YInSc2Ga2N6 in Cm was studied in PET-OMat-S (machine-learned potential) (remark: without LO-TO splitting), where its top zone-centre optical mode equals 686 cm-1. ZnIrF6 in R-3 was studied in MACE-MPA-0 (machine-learned potential) (remark: without LO-TO splitting), where its top zone-centre optical mode equals 594 cm-1. Ca2MgAsSb in Cmc21 was studied in revM11, where its computed direct band gap equals 6.333 eV. Mo2CrMn3 in R-3m was studied in GGA-PBEsol (remark: without LO-TO splitting), where its top zone-centre optical mode equals 360 cm-1. HfTiFe10 in C2/m was studied in PBEsol+DMFT, where its maximum dynamically screened moment of a d shell in the paramagnetic state equals 2.008 μ_B and its largest instantaneous d-shell magnetic moment equals 2.459 μ_B. Within SCAN, Zr4B2SnGe in P-6m2 is found to have an electronic DOS in a window of about ±0.2 eV centered on the Fermi energy of 0.287 states/eV per atom. pyrophanite (TiMnO3) in R-3 was studied in r²SCAN (remark: not the ground state), where its largest on-site spin moment equals 4.258 μ_B. In the lab, it shows an ordered moment of 4.6 μB (for Mn, neutron diffraction). Within r²SCAN, MoNi3 in Pm-3n is found to have a ΔH_f of 0.00 eV per atom. Sn5SSe2Te2 in R-3m was studied in DFT-LDA (remark: doubtful: it includes the strain energy of another functional's geometry), where its ΔH_f equals -0.38 eV per atom. Ag2HgBr2I2 in P1 was studied in GGA-PBEsol (remark: without LO-TO splitting), where its top zone-centre optical mode equals 147 cm-1. Within HSE06+D3(BJ), PtSe2Br6 in P-1 is found to have an electron effective mass m* of 0.50 m₀. Within HSE, Cu3Ga in Pm-3m (remark: without LO-TO splitting) is found to have a top zone-centre optical mode of 218 cm-1. CuMnAs in P4/nmm (-3% (001) biaxial strain) was studied in HSE12 (remark: not the ground state; doubtful: it relaxed to a cell whose proportions differ from the given one's by over 8%), where its electronic DOS in a window of about ±0.2 eV centered on the Fermi energy equals 0.134 states/eV per atom, its degree of spin polarisation around E_F equals -7.92 %, its largest on-site spin moment equals 4.580 μ_B, its E_strain equals 12.45 meV/atom and its average in-plane normal stress (+ tensile, − compressive) equals -4.269 GPa. Experimentally, CuMnAs (tetragonal Cu2Sb type, P4/nmm) has an ordered moment of 3.6 μB (film, for Mn, 300 K, neutron diffraction). Within HSE, Cd2Zn3S2Te3 in R3m (+1.6% (0001) biaxial strain) is found to have an out-of-plane strain ε_⊥ for the (0001) orientation of -1.035 %. Within r²SCAN, SnCuGe in F-43m is found to have a computed band gap of 0.00 eV. Ir5Pt in Cmmm (-1% biaxial strain in the (001) plane) was studied in HSE (remark: without LO-TO splitting), where its top zone-centre optical mode equals 210 cm-1.